Y₃Si₂S₈Br in C2/c, monoclinic / r²SCAN / atomic volume: 22.1 Å³/atom
YMgB in Cmcm, orthorhombic / r²SCAN / atomic volume: 19.4 Å³/atom
Pm2O2(CO3) in Cmcm / r²SCAN / atomic volume: 13.3 Å³/atom
HfMnAl2 in Cmcm / r²SCAN / atomic volume: 16.5 Å³/atom
TiRh4Zn2In in P4/mmm / r²SCAN / atomic volume: 14.3 Å³/atom
CuMg₂TeO₆ in P1, triclinic / r2SCAN+U / atomic volume: 10.7 Å³/atom
CsZnPdF₅ in Imma, orthorhombic / r²SCAN / atomic volume: 16.4 Å³/atom
Ti3PdC in I4/mcm / r²SCAN / atomic volume: 14.2 Å³/atom
NaHgAuS₂ in Pccm, orthorhombic / r2SCAN+rVV10 / atomic volume: 23.3 Å³/atom
TaCuSi in Imma, orthorhombic / r²SCAN / atomic volume: 13.3 Å³/atom
Tl₂Cu₂TeO₆ in C2/m, monoclinic / r²SCAN / atomic volume: 15.2 Å³/atom
Ba₂Cu₃RhF₁₂ in R-3m, rhombohedral / r²SCAN / atomic volume: 14.5 Å³/atom
WRh₂Pt in I4/mmm, tetragonal / r²SCAN / atomic volume: 14.5 Å³/atom
Ce₂W₃O₁₂ in C2/c, monoclinic / r2SCAN+U / atomic volume: 14.9 Å³/atom; vs lab value: volume 14.71 Å³/atom (diffraction)
Rh₂VGe in I4/mmm, tetragonal / r²SCAN / atomic volume: 13.7 Å³/atom
Rh₃B₂ in Fdd2, orthorhombic / r²SCAN / atomic volume: 11.6 Å³/atom
Li₄Au₂PbGe in P-4m2, tetragonal / r²SCAN / atomic volume: 16.5 Å³/atom
La₂FeZn₂Ge₄ in I4/mmm, tetragonal / r²SCAN / atomic volume: 19.9 Å³/atom
Mg2PdH4 in C2/c / r²SCAN / atomic volume: 10.9 Å³/atom
YGa6Al5 in Cmmm / r²SCAN / atomic volume: 17.6 Å³/atom
Ba2LuAg5S6 in C2/m / r²SCAN / atomic volume: 23.0 Å³/atom
Hf2Mn3Ga in R-3m / r²SCAN / atomic volume: 16.2 Å³/atom
SrMgZn₂O₄ in I-42m, tetragonal / r²SCAN / atomic volume: 12.7 Å³/atom
RbGaAl₂Cl₈ in R-3, rhombohedral / r2SCAN+rVV10 / atomic volume: 27.8 Å³/atom